First-principles data

1. ZnMoBa2N in P4/mmm: PBEsol volume per atom 25.4 A^3/atom
2. GaZr2N in Cm: r2SCAN+SOC volume per atom 16.1 A^3/atom
3. orthorhombic SnTi3: HSE03 volume per atom 17.7 A^3/atom
4. MoV7 in I4/mmm: r2SCAN volume per atom 13.5 A^3/atom
5. Mo3V2 in R-3m: MS1 volume per atom 14.6 A^3/atom
6. NiLaSc2 in P4mm: LDA volume per atom 21.4 A^3/atom
7. Be2SbN3 in Cmc21: r2SCAN volume per atom 9.7 A^3/atom
8. hcp Mn in P63/mmc: LDA volume per atom 10.1 A^3/atom [measured: Mn (I-43m): volume = 12.21 Å³/atom (298 K, diffraction)]
9. stannite Cu2HgGeS4 in I-42m, +1% biaxial strain in the (110) plane: PBEsol volume per atom 19.7 A^3/atom [measured: unstrained Cu2HgGeS4 (I-42m): volume = 19.84 Å³/atom (diffraction)]
10. In3PdCu2Y3 in P-62m: HSE06 volume per atom 21.5 A^3/atom
11. AgSn2Te3 in Immm, +2% uniaxial strain along [010]: PBEsol volume per atom 28.4 A^3/atom
12. In5P3As2 in Imm2: PET-MAD-S 1.6+D3(BJ) (machine-learned potential) volume per atom 26.4 A^3/atom
13. AlMo in Fd-3m: PBEsol volume per atom 14.7 A^3/atom
14. VMgGe in P4/nmm, at 4 GPa: vdW-DF3-opt1 volume per atom 15.7 A^3/atom
15. Nb3W3Mo3MnFe2 in Imm2: HSE06 (remark: doubtful) volume per atom 15.6 A^3/atom
16. cubic PbTiO3 in Pm-3m: TPSS volume per atom 12.2 A^3/atom [measured: PbTiO3 (P4mm): volume = 12.66 Å³/atom (90 K, diffraction)]